Compound & Symmetry & Method & Remark & Result & experiment \\
\hline
LiN$_{3}$ & No. 12 & r²SCAN+D3(BJ) & - & static dielectric constant κ 8 & - \\
BaSrAg2Zn2 & P-3m1 & WC & - & formation energy from the elements -0.2 eV atom⁻¹ & - \\
Ba$_{2}$Pd$_{3}$ & No. 71 & r2SCAN & without LO-TO splitting & highest Γ-point phonon frequency 151 cm⁻¹ & - \\
CsRbLi$_{4}$Cl$_{6}$ & No. 12 & SCAN & - & volume 23 Å3/atom & - \\
trigonal Y$_{2}$O$_{2}$S & - & vdW-DF-cx & - & volume 16 Å3/atom & - \\
Zr$_{3}$S$_{5}$Te & No. 156 & BEEF-vdW & - & volume 26 Å3/atom & - \\
TaMoN & No. 129 & PBEsol & - & volume 12 Å3/atom & volume 12.34 Å³/atom (diffraction) \\
ordered AuInSe$_{0.5}$S$_{1.5}$ & No. 8 & HSE06 & - & lowest Γ-point phonon frequency excluding acoustic modes (imaginary reported as negative) 48.78 cm⁻¹ & - \\